{"formula": "Mg3N2", "sg": "P-3m1", "xc": "r2SCAN", "volume per atom [A^3/atom]": 11.4}
{"formula": "CoZn3", "sg": "#194", "xc": "r2SCAN", "volume per atom [A^3/atom]": 12.8}
{"formula": "AcFeO3", "sg": "#221", "xc": "r2SCAN+U", "volume per atom [A^3/atom]": 12.6}
{"formula": "Nb7V", "sg": "#139", "xc": "r2SCAN", "volume per atom [A^3/atom]": 17.6}
{"formula": "Ta2Co", "sg": "#140", "xc": "r2SCAN", "volume per atom [A^3/atom]": 15.3, "measured": "volume = 15.49 Å³/atom (diffraction)"}
{"formula": "PdTl2", "sg": "#140", "xc": "r2SCAN", "volume per atom [A^3/atom]": 22.5, "measured": "volume = 21.58 Å³/atom (diffraction)"}
{"formula": "CaY2O", "sg": "#166", "xc": "r2SCAN", "volume per atom [A^3/atom]": 24.7}
{"formula": "wurtzite-stannite Li2CdGeS4", "xc": "r2SCAN+rVV10", "volume per atom [A^3/atom]": 21.0, "measured": "volume = 21.10 Å³/atom (296 K, diffraction)"}